DFT results

- VWO5Cl (space group Pmc21): a learned potential, on a structure that the potential relaxed and DFT didn't MLIP-relaxed volume (no DFT relaxation) 14.82 Å3/atom, energy of formation ΔEf from a machine-learned interatomic potential at the geometry optimized with that potential rather than DFT -2.000 eV atom⁻¹, ΔE_MLIP vs. competing phases (MLIP-relaxed, not DFT-relaxed) 100 meV per atom
- Ba4 Mn2 S5 Se1 (space group C222₁): a learned potential, on a structure that the potential relaxed and DFT didn't MLIP-relaxed volume (no DFT relaxation) 28.17 Å3/atom, energy of formation ΔEf from a machine-learned interatomic potential at the geometry optimized with that potential rather than DFT -1.974 eV atom⁻¹, ΔE_MLIP vs. competing phases (MLIP-relaxed, not DFT-relaxed) 55 meV per atom
- Li2 Ni1 Si1 (space group F-43m): a learned potential, on a structure that the potential relaxed and DFT didn't MLIP-relaxed volume (no DFT relaxation) 11.46 Å3/atom, energy of formation ΔEf from a machine-learned interatomic potential at the geometry optimized with that potential rather than DFT -0.338 eV atom⁻¹, ΔE_MLIP vs. competing phases (MLIP-relaxed, not DFT-relaxed) 42 meV per atom
- Ag1 F4 Na1 (space group C2/m): a learned potential, on a structure that the potential relaxed and DFT didn't MLIP-relaxed volume (no DFT relaxation) 13.35 Å3/atom, energy of formation ΔEf from a machine-learned interatomic potential at the geometry optimized with that potential rather than DFT -1.707 eV atom⁻¹, ΔE_MLIP vs. competing phases (MLIP-relaxed, not DFT-relaxed) 18 meV per atom [measured: Ag1 F4 Na1 (I4/mcm): volume = 13.50 Å³/atom (diffraction)]